compound  space group  system  observed  theory  remark  result
Co4Al3Si4  No. 217  in the Mg3Co4Si4 lattice  -  HSE06  -  density of states within about 0.4 eV of the Fermi level 0.235 states/eV per atom
1T-VS2  -  uniaxial strain ∥ [11-20]: -1.2%  -  r2SCAN+D3(BJ)  -  net moment 0.32 μB/atom
ZnSnSe2  No. 59  -  -  optPBE-vdW  doubtful  extinction coefficient at 589 nm 2.342
K2ScInO4  P2/m  -  -  r2SCAN  -  mean electron mass 0.39 m_e
RbPCl3F  P1  -  -  PBEsol  -  energy of formation -1.49 eV/atom
AlGaMn4  No. 65  -2.4% biaxial strain parallel to (001)  -  HSE06  -  density of states within about 0.2 eV of the Fermi level 0.574 states/eV per atom; energy relative to the unstrained cell 20.64 meV/atom; mean in-plane stress, positive in tension -12.84 GPa
Zn3AgKS2O2  No. 8  -  -  PBEsol  -  energy of formation -0.88 eV/atom
Mg5SSe4  No. 139  -  -  LDA  -  calculated smallest direct gap 1.950 eV
ZrGeS3Se  Cmc21  -  -  LDA  -  mean electron mass 0.49 m_e
powellite (MoCaO4)  -  -1% biaxial strain parallel to (001)  unstrained MoCaO4 (I41/a): band gap = 4.76 eV (single crystal, optical absorption edge)  HSE06  -  calculated band gap 4.89 eV
Ba2PdPtH8  C2/m  -  -  r2SCAN  -  calculated band gap 2.45 eV
α-MoTe2  -  uniaxial strain ∥ [11-20]: -0.5%  unstrained MoTe2 (P63/mmc): volume = 24.96 Å³/atom (diffraction)  rev-vdW-DF2  -  volume 25.6 Å³/atom
BiAg3S4  No. 121  in the Ag3BiSe4 lattice  -  HSE06  -  lowest optical phonon at the zone centre (negative if imaginary) 32.03 cm⁻¹
Sn3Fe6Ti2Hf  No. 71  -  -  HSE06  -  energy of mixing from TiFe2Sn and HfFe2Sn in the Fm-3m structure 9.697 meV/atom
Al3BN2P2  P-4m2  +0.8% biaxial strain in the (001) plane  -  WC  -  calculated smallest direct gap 0.493 eV
NiPdF6  No. 148  -  -  PBEsol  -  largest spin moment on one atom 1.547 μB
BaSr2MgSi2O8  P-3m1  -  -  PBEsol  -  lowest optical phonon at the zone centre (negative if imaginary) 60.22 cm⁻¹
Li2RbSbBr6  No. 148  +0.8% biaxial strain parallel to (0001)  -  mBEEF  -  energy relative to the unstrained cell -0.131 meV/atom; mean in-plane stress, positive in tension 0.098 GPa
LaSeF  No. 187  -  LaSeF (P4/nmm): band gap = 2.3 eV (powder, diffuse reflectance)  PBEsol  -  calculated smallest direct gap 1.176 eV
Sc2InTe  R3m  on the lattice of Sc2InSe  -  PBEsol  doubtful  mean Fermi velocity 3.013 10⁵ m/s
YZrNi4Ga2  P-6m2  -  -  PBEsol  without LO-TO splitting  top optical phonon 251 cm-1
Pb3GaHf2  No. 115  P = 3 GPa  -  HSE06  -  volume 23.2 Å³/atom
Al2GaN3  No. 164  -  -  PBEsol on HSE06 bands + SOC  -  electron mobility at 300 K (mean over directions) 527.3 cm²/(V s); electron mobility at 300 K (in the basal plane) 512.5 cm²/(V s); electron mobility at 300 K (along c) 556.9 cm²/(V s); electron mobility at 300 K (along the stress) 512.5 cm²/(V s); electron mobility at 300 K (across the stress, on average) 534.7 cm²/(V s); hole mobility at 300 K (mean over directions) 32.52 cm²/(V s)
AlGa2In  No. 123  -  -  OFR2  -  calculated band gap 0.00 eV
γ-PbCsI3  No. 62  (001) biaxial strain, ε∥ = +1%, ε⊥ = 0  -  r2SCAN  -  energy relative to the unstrained cell 0.835 meV/atom; mean in-plane stress, positive in tension 0.275 GPa
ZnCd5Se4Te2  No. 156  -  -  PET-OMat-S (machine-learned potential)  without LO-TO splitting  top optical phonon 203 cm-1
Ge2Si3  No. 160  -  -  r2SCAN  -  volume 21.1 Å³/atom
MoTi3Si2Ge2  No. 25  -  -  WC  -  density of states within about 0.2 eV of the Fermi level 0.547 states/eV per atom
AlIn3P3As  No. 8  -  -  PBEsol+D3(BJ)  doubtful: it includes the strain energy of another functional's geometry  energy of formation -0.22 eV/atom
MnPtSe4  No. 10  -  -  rVV10  not the ground state  lowest optical phonon at the zone centre (negative if imaginary) 82.16 cm⁻¹
SrMgZrPt2  I-4m2  -  -  LDA+SOC  -  density of states within about 0.2 eV of the Fermi level 0.736 states/eV per atom
δ′-NbN  -  +0.5% biaxial strain parallel to (11-20)  unstrained NbN (P63/mmc): volume = 10.55 Å³/atom (diffraction)  LDA  -  volume 10.2 Å³/atom